Calculated properties

| Crystal | Symmetry | expt. | Functional | Volume per atom [A^3/atom] |
|---|---|---|---|---|
| CsKNiP2 | Cmcm | - | r²SCAN | 26.5 |
| Mg4Pd3Bi | R-3m | - | r²SCAN | 19.3 |
| Heusler MnNi2Sb | - | volume = 13.50 Å³/atom (diffraction) | GGA-PBEsol | 13.3 |
| BeCO3 | Cc | - | HSE | 10.8 |